Computed values

formula & symmetry & theory & bulk modulus [GPa] & observed \\
\hline
Nb$_{15}$CrNi$_8$O$_{48}$ & P1 & r2SCAN+U & 156 & - \\
NiLaO$_3$ & R$\bar{3}$c & r2SCAN meta-GGA & 187 & bulk modulus = 188 GPa (powder, room-temperature measurement) \\
Sn & P43212 & r2SCAN+rVV10 & 41 & Sn (β, I41/amd): bulk modulus = 58.2 GPa (293 K) \\
jadeite (AlNaSi$_2$O$_6$) & C2/c & r2SCAN meta-GGA & 139 & bulk modulus = 141.7 GPa (clinopyroxene, 300 K, isothermal) \\
cesium nitrite (CsNO$_2$) & P3$_1$21 & r2SCAN meta-GGA & 13 & - \\
V$_7$Ti$_5$Ge$_8$C$_8$ & P$\bar{3}$m1 & r2SCAN meta-GGA & 180 & - \\
Bi$_{16}$PbBa$_9$O$_{34}$ & P1 & r2SCAN meta-GGA & 39 & - \\
Au$_4$Cu$_4$K & Cmmm & r2SCAN+rVV10 & 74 & - \\
Nd$_2$LiI$_3$ & I4/mmm & r2SCAN meta-GGA & 21 & - \\
TaTi$_3$FeO$_{10}$ & C2/m & r2SCAN+U & 186 & - \\
ScHo$_3$Li$_4$Te$_8$ & R$\bar{3}$m & r2SCAN+rVV10 & 38 & - \\
Ta$_2$Y$_5$N$_5$ & I4/mmm & r2SCAN meta-GGA & 168 & - \\
TiMgN$_2$ & Fdd2 & r2SCAN meta-GGA & 170 & - \\
Ti8C7N & Fm-3m & r2SCAN meta-GGA & 269 & - \\
LiAl$_2$AsS$_2$ & I$\bar{4}$m2 & r2SCAN+rVV10 & 58 & - \\
calcium iridate (CaIrO$_3$) & P2$_1$/c & r2SCAN meta-GGA & 172 & CaIrO3 (Cmcm): bulk modulus = 180.2 GPa (powder, in situ x-ray diffraction under pressure) \\